* Bi2O3 in Cmcm, ion: Cu, by: interstitial, charge: 1, directions: 1: HSE06 (on a learned potential's structures, which DFT didn't relax again where its forces were small, with any size correction from that potential's own relaxations, and in HSE06's lattice) migration barrier for interstitial Cu⁺ along the easiest path, by HSE06 0.31 eV
* Zr2PO2(01-13) slab in P-3m1: DFT-r2SCAN surface energy 0.90 J/m²
* Ce4Tc7Ge6 in Im-3m: DFT-PBEsol density 9.52 g/cm³, states at Fermi level 1.27 per eV per atom
* Ni43Au14Al2 in P-3: DFT-r2SCAN density 12.18 g/cm³, energy above competing phases 43 meV/atom, cohesive energy 4.34 eV/atom, states at Fermi level 0.86 per eV per atom
* Cu2MoO4 in I-43d: r2SCAN+U net magnetic moment 0.00 μB per atom
* D022 hafnium trialuminide(112) slab in I4/mmm: DFT-r2SCAN work function 4.07 eV
* CuFe3(PO4)4 in Pm: r2SCAN+U+rVV10 formation energy -2.03 eV per atom
* Mn4AlB5 in Pmmm, element: Al: DFT-r2SCAN surface energy of the lowest termination of the easiest face 1.64 J/m², work function of the lowest termination of the easiest face 3.99 eV, share of Al in the easiest face as seen from above 88 %
* Ti3AlGeSi4(151) slab in Cmcm: DFT-r2SCAN work function 4.30 eV
* Fe2Pd3 in R-3m: DFT-r2SCAN bulk modulus 177 GPa
* Li7CuAl8O16 in R-3m: DFT-HSE06 net magnetic moment 0.00 μB per atom
* HoCuO2 in P2_1/c: r2SCANh volume 13.5 Å³ per atom
* NiGa3V4O16 in P-1: r2SCAN+U (remark: the magnetic order is undecided) net magnetic moment 0.04 μB per atom
* HgCd4Te5 in R3m: r2SCAN+rVV10 shear modulus 14 GPa, Young's modulus 37 GPa
* BaBiMn3AlO7 in P31c: r2SCAN+U volume 14.6 Å³ per atom
* Ga2SeS in P321: optB86b-vdW formation energy -0.60 eV per atom
* ScPt8 in I4/mmm: DFT-r2SCAN formation energy -0.52 eV per atom
* Zr4Ni5Sn4 in P-43m: DFT-r2SCAN (remark: the magnetic order is undecided) net magnetic moment 0.02 μB per atom
* hafnium(IV) nitride(31-1) slab in C2/m: DFT-r2SCAN surface energy 1.45 J/m²
* Y3AlBr3 in Pm-3m: r2SCAN+rVV10 shear modulus 34 GPa, Young's modulus 83 GPa
* CoRuAu(0001) slab in P3m1: DFT-r2SCAN (remark: on the second side of (0001), next to Au) barrier to splitting gaseous H2O in r2SCAN 1.92 eV, barrier to splitting adsorbed H2O in r2SCAN 2.16 eV, transition-state energy for splitting H2O in r2SCAN 1.92 eV, energy of H2O's fragments side by side in r2SCAN 1.73 eV
* double perovskite Ba2YReO6(100) slab: DFT-r2SCAN (remark: on the BaO side of (100), nearest to O) barrier to splitting adsorbed H2 in r2SCAN 0.08 eV, transition-state energy for splitting H2 in r2SCAN -0.10 eV, energy of H2's fragments side by side in r2SCAN -0.24 eV
* La3ZnInS7 in P6_3: r2SCAN+rVV10 bulk modulus 54 GPa
* nickel stannate(0001) slab in R-3: r2SCAN+U+rVV10 semilocal electron affinity 3.60 eV, semilocal ionisation energy 6.00 eV
* Zr5Ge3O16 in P-4: DFT-PBEsol formation energy -2.85 eV per atom
* RbKLi2O2 in P4/nmm: r2SCAN+rVV10 density 3.42 g/cm³, energy above competing phases 14 meV/atom, cohesive energy 3.36 eV/atom
* V2TeO7 in P2_12_12_1: DFT-r2SCAN volume 16.7 Å³ per atom
* MgTaNb2 in P4/nmm, (001) surface: r2SCAN+rVV10 work function 3.39 eV
* strontium pyrotantalate in Cmcm: G0W0@r2SCAN theoretical band gap by G0W0 5.09 eV [measured: band gap 4.6 eV]
* Cu13O7 in C2/m: r2SCAN+U+rVV10 density 5.98 g/cm³, energy above competing phases 47 meV/atom
* Mg4ZnO5 in C2/c: DFT-HSE06 formation energy -2.52 eV per atom
* magnesium cobaltite in P4_122: r2SCAN+U largest atomic moment 2.83 μB, magnetisation 0.00 T, lead of parallel spins over the best other order -34 meV per magnetic atom